First-principles data

Ag<sub>2</sub>HgGeTe<sub>4</sub> (I-4, #82), biaxial ε<sub>∥</sub> = -0.75%, (001) plane by DFT (r2SCAN) -> a 6.373 Å, lattice parameter c 12.68 Å, density ρ 6.445 g/cm3, nearest-neighbor distance averaged over all atoms 2.690 Å, shortest Ge–neighbor distance in the first coordination shell 2.624 Å, longest Ge bond length in the first coordination shell 2.624 Å
Zr<sub>3</sub>S<sub>2</sub>Se<sub>4</sub> (P-3m1, #164), (0001) biaxial strain, ε<sub>∥</sub> = +2%, ε<sub>⊥</sub> = 0 by r2SCAN+D3(BJ) -> lowest Γ-point phonon frequency excluding acoustic modes (imaginary reported as negative) 19.38 cm⁻¹
Co2Pt2CuAl (P4mm) by TPSS (remark: doubtful: it includes the strain energy of another functional's geometry) -> formation energy -0.18 eV atom⁻¹
K<sub>2</sub>NaH<sub>2</sub>F (Cmcm, #63) by MS0 -> K<sub>3</sub>H<sub>2</sub>F–Na<sub>3</sub>H<sub>2</sub>F mixing energy (I4/mmm endmembers as reference) 34.86 meV/atom
intermetallic Ti<sub>2</sub>MoSn (P4/mmm, #123) by hybrid DFT (HSE06) (remark: without LO-TO splitting) -> highest optical phonon frequency at Γ 297 cm⁻¹
intermetallic IrCu<sub>3</sub>Ag<sub>2</sub> (P-3m1, #164) by hybrid DFT (HSE06) (remark: without LO-TO splitting) -> highest optical phonon frequency at Γ 222 cm⁻¹
Al2SnO5 (Cmcm) by PET-MAD-S 1.6+D3(BJ) (machine-learned potential) -> compression modulus 185 GPa
aluminum telluride (Al<sub>2</sub>Te<sub>3</sub>) (Imm2, #44) by DFT (r2SCAN) -> atomic volume 32.7 Å³/atom
Ca<sub>2</sub>InSbO<sub>6</sub> (C2/m, #12), biaxial ε<sub>∥</sub> = +1.6%, (100) plane by r2SCAN+D3(BJ)-ATM -> calculated VBM–CBM gap 2.81 eV [observed: unstrained Ca2InSbO6 (P21/c): band gap = 4.5 eV (powder, diffuse reflectance)]
intermetallic Mg<sub>3</sub>Y<sub>2</sub>Hf (P4/mmm, #123) by DFT (LDA) -> N(E) within ~0.2 eV of E<sub>F</sub> 1.114 states/eV per atom
sodium terbium oxide (NaTbO<sub>2</sub>) (I4<sub>1</sub>/amd, #141), biaxial ε<sub>∥</sub> = -1%, (001) plane by PET-OMat-S (machine-learned potential) -> lowest Γ-point phonon frequency excluding acoustic modes (imaginary reported as negative) 67.64 cm⁻¹
magnesium zinc selenide (MgZn<sub>3</sub>Se<sub>4</sub>) (R3m, #160) by CAM-B3LYP -> calculated VBM–CBM gap 5.04 eV
FrCdICl2 (P4/mmm) by DFT (r2SCAN) -> calculated VBM–CBM gap 1.37 eV
LaFClI (R3m, #160), biaxial ε<sub>∥</sub> = -0.75%, (0001) plane by PET-MAD-S 1.6+D3(BJ) (machine-learned potential) -> atomic volume 27.2 Å³/atom
yttrium gold aluminum silicide (Y<sub>3</sub>AuAl<sub>3</sub>Si<sub>2</sub>) (P-62m, #189) by hybrid DFT (HSE06) (remark: without LO-TO splitting) -> highest optical phonon frequency at Γ 312 cm⁻¹
LaMn<sub>2</sub>Ge<sub>2</sub>N (Cmmm, #65), biaxial ε<sub>∥</sub> = -2%, (001) plane by hybrid DFT (HSE06) -> calculated VBM–CBM gap 0.00 eV
intermetallic ZrNi<sub>5</sub> (Cmmm, #65) by EAM (force field) -> lowest Γ-point phonon frequency excluding acoustic modes (imaginary reported as negative) 128.3 cm⁻¹
CdMg<sub>4</sub>S<sub>2</sub>Se<sub>3</sub> (R3m, #160) by DFT (r2SCAN) -> atomic volume 25.3 Å³/atom
scandium indium sulfide (ScInS<sub>2</sub>) (P6<sub>3</sub>/mmc, #194), biaxial ε<sub>∥</sub> = -1.5%, (0001) plane by r2SCANh -> atomic volume 22.0 Å³/atom
rubidium technetium fluoride (RbTcF<sub>6</sub>) (Fm-3m, #225) by r2SCAN+rVV10 -> calculated VBM–CBM gap 0.00 eV
BeAg₂GeTe₃Se (P1), fixed BeAg₂SnTe₃Se cell by DFT-PBEsol (remark: without LO-TO splitting) -> highest optical phonon frequency at Γ 426 cm⁻¹
intermetallic Fe<sub>3</sub>Cd (Cmmm, #65) by rev-vdW-DF2 (remark: doubtful: a reported test of magnetic order or of stability may not show what is said of it) -> maximum spin magnetic moment on a single atom 2.437 μ_B
ZnCdTe2 (Cm) by revPBE0 -> calculated VBM–CBM gap 2.38 eV
molybdenum palladium nickel germanide (MoPdNi<sub>2</sub>Ge<sub>2</sub>) (P4mm, #99), [001] axis strained uniaxially by -1% by hybrid DFT (HSE06) -> atomic volume 13.4 Å³/atom
CuAlSSe (Cc) by DFT-PBEsol -> static dielectric constant ε<sub>0</sub> 9.5
ZnAl<sub>2</sub>SiN<sub>4</sub> (I-42m, #121) by AFQMC -> cohesion energy 5.381 eV atom⁻¹
KAuSe2 (P4/mbm) by PET-MAD-S 1.6 (machine-learned potential) -> lowest Γ-point phonon frequency excluding acoustic modes (imaginary reported as negative) 22.26 cm⁻¹
MgGa2GeN4 (I-42m), -1.5% uniaxial strain along [001], other dimensions held by DFT-PBEsol -> calculated direct band gap 2.181 eV
InGa<sub>3</sub>P<sub>2</sub>As<sub>2</sub> (Pm, #6) by HSE03 -> calculated VBM–CBM gap 0.99 eV
intermetallic Li<sub>5</sub>Pd (P-62m, #189) by DFT (r2SCAN) -> density ρ 2.429 g/cm3, nearest-neighbor distance averaged over all atoms 2.714 Å, a 4.949 Å, lattice parameter c 4.549 Å, ⟨d<sub>NN</sub>⟩ (Li site, 12-fold coordination) 2.845 Å
aluminum boride (AlB<sub>2</sub>) (P6/mmm, #191), [0001] axis strained uniaxially by -1% by DFT-PBEsol -> N(E) within ~0.2 eV of E<sub>F</sub> 0.121 states/eV per atom, E(ε) − E(0) 1.306 meV/atom, uniaxial stress (+ tensile, − compressive) -4.726 GPa
intermetallic In<sub>6</sub>Bi<sub>3</sub>Pt (Cm, #8) by DFT (r2SCAN) (remark: doubtful: the cells may differ in a second way, such as a distortion that only some of them made, so their differences needn't come from the stated change) -> a 17.64 Å, b-axis lattice constant 4.328 Å, lattice parameter c 8.017 Å, lattice parameter β (conventional cell) 109.8 degrees